{"compound": "cesium auride oxide", "space_group": "Pm3̄m", "method": "DFT (r2SCAN)", "volume [Å³/atom]": 39.3, "lab value": "Cs3AuO (P63/mmc): volume 37.49 Å³/atom (diffraction)"}
{"compound": "CaTaN₂", "space_group": "R3̄m", "method": "optB88-vdW", "energy of formation [eV/atom]": -1.58, "lab value": "formation enthalpy -1.668 eV/atom (powder, high-temperature oxide melt drop solution calorimetry)"}
{"compound": "LaAgPt2Zn2", "space_group": "Cccm", "method": "vdW-DF3-opt1", "density of states within about 0.4 eV of the Fermi level [states/eV per atom]": 0.439}
{"compound": "NaS", "space_group": "C2/m", "method": "hybrid DFT (HSE06)", "volume [Å³/atom]": 21.2, "lab value": "NaS (R-3m): volume 26.23 Å³/atom (diffraction)"}
{"compound": "AlB₂N₂P", "space_group": "I4̄m2", "method": "HLE16", "mean electronic relative permittivity": 6.072, "long-wavelength refractive index (mean over directions)": 2.464}
{"compound": "Y5LaN6", "space_group": "C2/m", "method": "DFT-PBEsol", "volume [Å³/atom]": 15.0}
{"compound": "Ag₂Sc₂S₃Se", "space_group": "C2", "system": "-2% biaxial strain in the (001) plane", "method": "DFT (r2SCAN)", "volume [Å³/atom]": 24.7}
{"compound": "Ta5Pt2", "space_group": "I4/mmm", "method": "DFT-PBEsol", "volume [Å³/atom]": 17.0}